{"compound": "half-Heusler VRuSb", "space_group": "F-43m", "method": "LDA+SOC", "G_VRH [GPa]": 50.12, "Young's modulus E in the Hill approximation [GPa]": 138.1, "elastic stiffness constant C11 [GPa]": 264.6, "elastic stiffness constant C12 [GPa]": 151.1, "elastic stiffness constant C44 [GPa]": 46.11, "polycrystalline Poisson's ratio ν (Hill average)": 0.378}
{"compound": "Al5Co2MnPtNi", "space_group": "Pm", "method": "SevenNet-l3i5 (machine-learned potential)", "G_VRH [GPa]": 53.89, "Young's modulus E in the Hill approximation [GPa]": 147.1, "polycrystalline Poisson's ratio ν (Hill average)": 0.364, "longitudinal sound speed in the polycrystalline material [km s⁻¹]": 5.838, "shear sound speed (polycrystalline) [km s⁻¹]": 2.697, "Debye temperature from elastic constants [K]": 388.9}
{"compound": "Cs₂NaInF₆", "space_group": "Fm3̄m, cubic", "method": "PBE", "G_VRH [GPa]": 16.87, "Young's modulus E in the Hill approximation [GPa]": 43.11, "elastic stiffness constant C11 [GPa]": 50.57, "elastic stiffness constant C12 [GPa]": 23.25, "elastic stiffness constant C44 [GPa]": 19.42}
{"compound": "Ge₃SSe₂", "space_group": "Immm, orthorhombic", "method": "PBEsol", "G_VRH [GPa]": 50.51, "Young's modulus E in the Hill approximation [GPa]": 122.2, "polycrystalline Poisson's ratio ν (Hill average)": 0.210, "longitudinal sound speed in the polycrystalline material [km s⁻¹]": 5.091, "shear sound speed (polycrystalline) [km s⁻¹]": 3.086, "Debye temperature from elastic constants [K]": 366.4}
{"compound": "Ta₃Nb₃Pb₂", "space_group": "Pmm2, orthorhombic", "method": "MACE-MPA-0 (machine-learned potential)", "G_VRH [GPa]": 59.27, "Young's modulus E in the Hill approximation [GPa]": 157.9}
{"compound": "ZrNbCSi", "space_group": "R3m, rhombohedral", "method": "SevenNet-l3i5 (machine-learned potential)", "G_VRH [GPa]": 81.84, "Young's modulus E in the Hill approximation [GPa]": 211.4, "elastic stiffness constant C11 [GPa]": 285.3, "elastic stiffness constant C12 [GPa]": 102.7, "elastic stiffness constant C13 [GPa]": 121.7, "elastic stiffness constant C33 [GPa]": 261.6}
{"compound": "CsCl-type IrAl", "method": "CHGNet 0.3.0 (machine-learned potential)", "G_VRH [GPa]": 58.83, "Young's modulus E in the Hill approximation [GPa]": 162.3, "elastic stiffness constant C11 [GPa]": 282.2, "elastic stiffness constant C12 [GPa]": 194.9, "elastic stiffness constant C44 [GPa]": 71.85, "polycrystalline Poisson's ratio ν (Hill average)": 0.379}
{"compound": "Ga₄Te₂SeS", "space_group": "P3m1, trigonal", "method": "PBE+D3(BJ)", "G_VRH [GPa]": 17.44, "Young's modulus E in the Hill approximation [GPa]": 43.77, "elastic stiffness constant C11 [GPa]": 81.12, "elastic stiffness constant C12 [GPa]": 21.28, "elastic stiffness constant C13 [GPa]": 13.90}
{"compound": "WNbMo₂", "space_group": "P2/m, monoclinic", "method": "PET-OMAD-S (machine-learned potential)", "G_VRH [GPa]": 86.91, "Young's modulus E in the Hill approximation [GPa]": 232.9, "polycrystalline Poisson's ratio ν (Hill average)": 0.340, "longitudinal sound speed in the polycrystalline material [km s⁻¹]": 5.410, "shear sound speed (polycrystalline) [km s⁻¹]": 2.666, "Debye temperature from elastic constants [K]": 354.3}
{"compound": "HfTa₂Nb₂C₅", "space_group": "P1̄, triclinic", "system": "P1̄-type ordering", "method": "PET-OMAD-S (machine-learned potential)", "G_VRH [GPa]": 154.4, "Young's modulus E in the Hill approximation [GPa]": 390.8, "highest Γ-point phonon frequency of the simulation cell [1/cm]": 693.3, "energy per atom referenced to the Cm atomic arrangement [meV per atom]": -1.212}
{"compound": "zinc-blende SiGe", "space_group": "F-43m", "method": "r2SCAN", "G_VRH [GPa]": 63.36, "Young's modulus E in the Hill approximation [GPa]": 153.0, "elastic stiffness constant C11 [GPa]": 150.7, "elastic stiffness constant C12 [GPa]": 55.26, "elastic stiffness constant C44 [GPa]": 76.59}
{"compound": "fcc Ir", "space_group": "Fm-3m", "method": "GFN1-xTB (tight binding)", "G_VRH [GPa]": 109.4, "Young's modulus E in the Hill approximation [GPa]": 280.0, "elastic stiffness constant C11 [GPa]": 350.1, "elastic stiffness constant C12 [GPa]": 142.5, "elastic stiffness constant C44 [GPa]": 113.3, "polycrystalline Poisson's ratio ν (Hill average)": 0.280, "lab value": "shear modulus 214 GPa, Young's modulus 530 GPa, C11 580 GPa (single crystal, 300 K), C12 242 GPa (single crystal, 300 K), C44 256 GPa (single crystal, 300 K), Poisson's ratio 0.26"}
{"compound": "TaP", "space_group": "I4₁md, tetragonal", "system": "fixed TaAs cell", "method": "PET-MAD-S 1.6 (machine-learned potential)", "G_VRH [GPa]": 91.92, "Young's modulus E in the Hill approximation [GPa]": 231.0, "elastic stiffness constant C11 [GPa]": 295.1, "elastic stiffness constant C12 [GPa]": 118.5, "elastic stiffness constant C13 [GPa]": 96.74, "elastic stiffness constant C33 [GPa]": 226.9}
{"compound": "Cd₅Zn₃S₈", "space_group": "Cm, monoclinic", "method": "MACE-MPA-0+D3(BJ) (machine-learned potential)", "G_VRH [GPa]": 18.89, "Young's modulus E in the Hill approximation [GPa]": 51.56, "polycrystalline Poisson's ratio ν (Hill average)": 0.365, "longitudinal sound speed in the polycrystalline material [km s⁻¹]": 4.392, "shear sound speed (polycrystalline) [km s⁻¹]": 2.027, "Debye temperature from elastic constants [K]": 239.4}
{"compound": "La₄N₂Te₃", "space_group": "Pnnm, orthorhombic", "method": "SevenNet-l3i5 (machine-learned potential)", "G_VRH [GPa]": 22.24, "Young's modulus E in the Hill approximation [GPa]": 57.58, "polycrystalline Poisson's ratio ν (Hill average)": 0.294, "longitudinal sound speed in the polycrystalline material [km s⁻¹]": 3.620, "shear sound speed (polycrystalline) [km s⁻¹]": 1.954, "Debye temperature from elastic constants [K]": 207.6}
{"compound": "Ba2CaTi3O9", "space_group": "P-3m1", "method": "PBEsol", "G_VRH [GPa]": 110.6, "Young's modulus E in the Hill approximation [GPa]": 276.1, "elastic stiffness constant C11 [GPa]": 339.3, "elastic stiffness constant C12 [GPa]": 107.7, "elastic stiffness constant C13 [GPa]": 104.6}
{"compound": "Ga5AlAs6", "space_group": "P3m1", "method": "PET-OMat-S (machine-learned potential)", "G_VRH [GPa]": 38.91, "Young's modulus E in the Hill approximation [GPa]": 96.10, "elastic stiffness constant C11 [GPa]": 118.7, "elastic stiffness constant C12 [GPa]": 35.20, "elastic stiffness constant C13 [GPa]": 27.47, "elastic stiffness constant C33 [GPa]": 125.9}
{"compound": "HfGeO₄", "space_group": "Pc, monoclinic", "method": "SevenNet-l3i5 (machine-learned potential)", "G_VRH [GPa]": 88.20, "Young's modulus E in the Hill approximation [GPa]": 230.2, "polycrystalline Poisson's ratio ν (Hill average)": 0.305, "longitudinal sound speed in the polycrystalline material [km s⁻¹]": 6.217, "shear sound speed (polycrystalline) [km s⁻¹]": 3.294, "Debye temperature from elastic constants [K]": 496.9}
{"compound": "HfPtSi", "space_group": "F4̄3m, cubic", "method": "PET-MAD-S 1.6+D3(BJ) (machine-learned potential)", "G_VRH [GPa]": 69.65, "Young's modulus E in the Hill approximation [GPa]": 184.8, "elastic stiffness constant C11 [GPa]": 251.7, "elastic stiffness constant C12 [GPa]": 140.7, "elastic stiffness constant C44 [GPa]": 81.04, "polycrystalline Poisson's ratio ν (Hill average)": 0.327}
{"compound": "NaYSn₂O₆", "space_group": "P4/mmm, tetragonal", "method": "SevenNet-l3i5 (machine-learned potential)", "G_VRH [GPa]": 76.07, "Young's modulus E in the Hill approximation [GPa]": 195.8, "elastic stiffness constant C11 [GPa]": 287.4, "elastic stiffness constant C12 [GPa]": 73.63, "elastic stiffness constant C13 [GPa]": 89.70, "elastic stiffness constant C33 [GPa]": 298.5}
{"compound": "SnO", "space_group": "Fm3̄m, cubic", "method": "PET-OMat-S (machine-learned potential)", "G_VRH [GPa]": 33.00, "Young's modulus E in the Hill approximation [GPa]": 89.21, "elastic stiffness constant C11 [GPa]": 153.6, "elastic stiffness constant C12 [GPa]": 73.36, "elastic stiffness constant C44 [GPa]": 28.95, "polycrystalline Poisson's ratio ν (Hill average)": 0.351}
{"compound": "NbTe₄", "space_group": "P4/mcc, tetragonal", "method": "PBE", "G_VRH [GPa]": 19.75, "Young's modulus E in the Hill approximation [GPa]": 49.31, "elastic stiffness constant C11 [GPa]": 70.21, "elastic stiffness constant C12 [GPa]": 16.44, "elastic stiffness constant C13 [GPa]": 9.55, "elastic stiffness constant C33 [GPa]": 82.98}
{"compound": "Cd₂HgSe₃", "space_group": "P3m1, trigonal", "method": "PET-MAD-S 1.6 (machine-learned potential)", "G_VRH [GPa]": 14.29, "Young's modulus E in the Hill approximation [GPa]": 38.98, "elastic stiffness constant C11 [GPa]": 71.62, "elastic stiffness constant C12 [GPa]": 37.93, "elastic stiffness constant C13 [GPa]": 33.57, "elastic stiffness constant C33 [GPa]": 74.82}
{"compound": "HfTiVN3", "space_group": "I4mm", "method": "MACE-MPA-0 (machine-learned potential)", "G_VRH [GPa]": 122.5, "Young's modulus E in the Hill approximation [GPa]": 316.6, "elastic stiffness constant C11 [GPa]": 453.9, "elastic stiffness constant C12 [GPa]": 198.3, "elastic stiffness constant C13 [GPa]": 152.4, "elastic stiffness constant C33 [GPa]": 389.1}